With PBE, we obtain for CaMnF4 [I4/mcm] (-1.2% (001) biaxial strain) (remark: without LO-TO splitting) a highest-frequency Γ mode without LO–TO splitting of 425 1/cm.
With B3LYP, we obtain for PbZn4S5 [I-4m2] (same cell size and shape as CdZn4S5) a calculated minimum direct band gap of 2.998 eV.
With HSE06@PBE, we obtain for Sr2Cl2BrI [R3m] a calculated bandgap energy of 5.19 eV.
Calculations on palladosilicide (Pd2Si) (P = 2.5 GPa) with PBEsol yield an electronic DOS in a window of about ±0.2 eV centered on the Fermi energy of 0.221 states/eV per atom.
With PET-OMat-S (machine-learned potential), we obtain for Pd5CoGe3 [Amm2] a mean atomic volume of 14.9 Å^3/atom.
Calculations on Cs2ZnBr4 [Pnma] with HSE06@PBE yield a calculated bandgap energy of 5.06 eV.
With SevenNet-l3i5 (machine-learned potential), we obtain for Mn3Co2Ni [P4/mmm] a mean atomic volume of 12.1 Å^3/atom.
With PBEsol, we obtain for Hf3W3Al2C4 [P3m1] an electronic DOS in a window of about ±0.4 eV centered on the Fermi energy of 0.404 states/eV per atom.
With vdW-DF-cx, we obtain for SnSi2O6 [C2] a conduction-band effective mass of 0.60 m₀.
Calculations on Na2SO [P31m] with MACE-MPA-0 (machine-learned potential) yield a c44 of 12.29 GPa.
With rev-vdW-DF2, we obtain for BaSnO2 [P4mm] a lowest zone-center optical phonon frequency (negative if imaginary) of 125.4 1/cm.
Calculations on SiO2 [Fd-3m] (uniaxial strain ∥ [001]: +3.6%, transverse dimensions constant) with PBE+D3(BJ) yield a calculated minimum direct band gap of 5.195 eV. When unstrained SiO2 (P42/mnm) is measured, the optical gap is 8.75 eV (single crystal, 290 K, optical absorption threshold).
With PBE+D3(BJ), we obtain for VHfSSe3 [P3m1] (spin-restricted) a lattice constant a of 3.487 Å, a lattice parameter c of 11.81 Å, a density ρ of 6.656 g/cc and an average nearest-neighbor distance of 2.530 Å.
With EAM (force field), we obtain for FeCoNiAl [P4mm] a mean atomic volume of 12.3 Å^3/atom.
With WC, we obtain for gray antimony (Sb) a mean atomic volume of 30.6 Å^3/atom. As measured, Sb (R-3m) has a volume of 30.21 Å³/atom (299 K, diffraction).
With PBEsol, we obtain for RhRu2Ag [P3m1] an electronic DOS in a window of about ±0.2 eV centered on the Fermi energy of 1.080 states/eV per atom and an average Fermi velocity of 3.615 10⁵ m/s.